| Compound | Symmetry | System | experiment | Method | Mean atomic volume [Å³ per atom] |
|---|---|---|---|---|---|
| TaAu3 | Pmmn, orthorhombic | - | - | HSE06 | 17 |
| Cs3TaS4 | I-42m | - | Cs3TaS4 (Pnma): volume 35.46 Å³/atom (153 K, diffraction) | PBEsol | 44 |
| Nb2MoS2Se4 | P3m1, trigonal | uniaxial [11-20] strain of +1.2% | - | rev-vdW-DF2 | 21 |
| Ni3Ag3Ga2 | Pmmm, orthorhombic | - | - | r2SCAN | 14 |
| LuHOSe | P2_1/m, monoclinic | - | - | SevenNet-0 (machine-learned potential) | 16 |
| C18H10Cl2 | P-1, triclinic | under an applied pressure of 2 GPa | C18H10Cl2 (P-1) at ambient pressure: volume 10.80 Å³/atom (293 K, diffraction) | HSE06+D3(BJ) | 9 |
| Nb2CoZn | P4/mmm, tetragonal | - | - | PBEsol | 15 |
| HfZr2S3Te3 | Cm, monoclinic | (001)-plane biaxial strain: -2.4% | - | rev-vdW-DF2 | 25 |